First-principles data

With revPBE, we obtain for HfSi2C3 [No. 156] a theoretical direct band gap of 0.600 eV.

Calculations on rutile titanium dioxide (applied [110]–[001] shear of +5.4%) with AM05 yield a theoretical energy gap of 1.78 eV. In experiments on unstrained TiO2 (rutile, P42/mnm), the band gap is 3.03 eV.

With DFT (PBEsol), we obtain for MnHg2Ga2 [No. 69] (-2.4% equibiaxial strain in (001)) (remark: not the ground state) a distance from Hg to its farthest first-shell neighbor of 2.909 angstrom and a strain perpendicular to the (001) plane of 1.510 %.

Calculations on HfVSi2 [No. 31] with DFT (PBE) (remark: doubtful: it includes the strain energy of another functional's geometry) yield a formation energy per atom of -0.56 eV/atom.

Calculations on GeSiC2 [No. 187] (uniaxial [0001] strain of +0.5%) with PBEsol+D3(BJ)-ATM yield a theoretical direct band gap of 1.494 eV.

With PET-OMat-S (machine-learned potential), we obtain for Ni3AgCuIn [No. 187] a lowest optical-branch frequency at the BZ center (negative for an imaginary mode) of -80.70 cm^-1.

Calculations on In3TeSeS [No. 8] with PBE+D3 yield a theoretical energy gap of 0.37 eV.

Calculations on KAu2Br3 [Cmcm] with DFT (PBE) yield a theoretical density of 4.484 g/cc, a mean nearest-neighbour distance of 2.671 angstrom, a lattice parameter a of 11.30 angstrom, a b-axis lattice constant of 14.25 angstrom, a lattice parameter c of 6.186 angstrom and a mean distance d_avg of the 8 nearest atoms from the K site of 3.634 angstrom.